Calculated properties

Ba4O10Ru3 in Cmce, #64 was studied in RPBE, where its elastic stiffness c33 equals 111 GPa, its elastic stiffness c44 equals 43.2 GPa and its elastic stiffness c66 equals 30.8 GPa.

Within PET-OMAD, harmonic, on a structure that the potential relaxed and DFT didn't, WOCl4 in I4 (remark: without LO-TO splitting) is found to have a highest-frequency Γ mode without LO–TO splitting of 776 cm⁻¹.

Within optB86b-vdW, Hg3Te4Tl2 in C2/c, #15 is found to have an atomic volume of 32.3 Å^3/atom. Experiment gives it a volume of 31.42 Å³/atom (293 K, diffraction).

YBCO-124 (Ba2YCu4O8) was studied in rev-vdW-DF2, where its net spin moment equals 0.00 μB/atom.

Within HSE06+D3, perovskite O3TiY (remark: without LO-TO splitting) is found to have a highest-frequency Γ mode without LO–TO splitting of 698 cm⁻¹. As measured, it has a highest zone-centre phonon of 650 cm⁻¹ (single crystal, 80 K, polarized Raman scattering).

alpha-MnMoO4 was studied in vdW-DF-cx, where its formation energy per atom equals -1.87 eV atom⁻¹. In experiments on MnMoO4 (C2/m), the formation enthalpy is -290.7 kcal/mol (298 K).

Within r2SCAN, Ba2YCu3O7 in Pmmm is found to have a length of lattice vector a of 3.820 Å, a b-axis lattice constant of 3.868 Å and a lattice constant c of 11.638 Å. As measured, it has a = 3.814, b = 3.881, c = 11.639 Å (diffraction, on the paper's own axes).

Within rev-vdW-DF2, inverse Heusler CoFe2Si is found to have a net spin moment of 1.23 μB/atom. When CoFe2Si (F-43m) is measured, the saturation moment per atom is 1.248 μB (inverse Heusler Xa (Hg2CuTi type)).

Within BEEF-vdW, zircon GdO4V is found to have an isotropic shear modulus of 44.6 GPa, a polycrystalline Young's modulus E of 118 GPa, an aggregate Poisson's ratio of 0.327, an elastic stiffness c11 of 203 GPa, an elastic stiffness c12 of 37.4 GPa and an elastic stiffness c13 of 73.8 GPa.

BPt2 in P63/mmc, #194 was studied in vdW-DF2, where its length of lattice vector a equals 3.056 Å and its lattice constant c equals 10.617 Å.

In2MgS4 in Imma, #74 was studied in rVV10, where its formation energy per atom equals -0.88 eV atom⁻¹.

B2CeCo3 in P6/mmm, #191 was studied in PBE+D3, where its spin moment per Ce atom equals 0.00 μ_B and its spin moment per Co atom equals 0.00 μ_B.

Within r2SCAN, Tl3AsS4 in Pnma is found to have an atomic volume of 28.6 Å^3/atom. Experiment gives Tl3AsS4 (Pnma) a volume of 27.39 Å³/atom (diffraction).

barite-type BaCrO4 was studied in RPBE, where its formation energy per atom equals -2.33 eV atom⁻¹. When it is measured, the formation enthalpy is -1428 kJ/mol (298 K).

Within HSE06, matlockite-type BiBrO is found to have a length of lattice vector a of 3.905 Å and a lattice constant c of 9.183 Å. In experiments on BiBrO (P4/nmm), a = 3.926, c = 8.103 Å (PbFCl type, 298 K).

Within PBEsol, BCo2 in I4/mcm, #140 is found to have a length of lattice vector a of 4.903 Å and a lattice constant c of 4.187 Å. Experiment gives it a = 5.02, c = 4.22 Å (tetragonal CuAl2-type).